Calculated properties

Crystal, Space group, System, lab value, Functional, Atomic volume [Å3/atom]
Ni2SiO4, Pnma, -, "volume = 10.10 Å³/atom (298 K, diffraction)", r²SCAN+U, 10
lanthanum yttrium oxide (LaY3O6), "Ia-3, cubic", -, -, r²SCAN, 16
LuxBi1−xVO4 (x = 0.75), "I41/amd, tetragonal", configurationally random alloy, -, r²SCAN, 13
copper tin fluoride (CuSnF6), "P-1, triclinic", -, volume = 13.44 Å³/atom (diffraction), r²SCAN, 13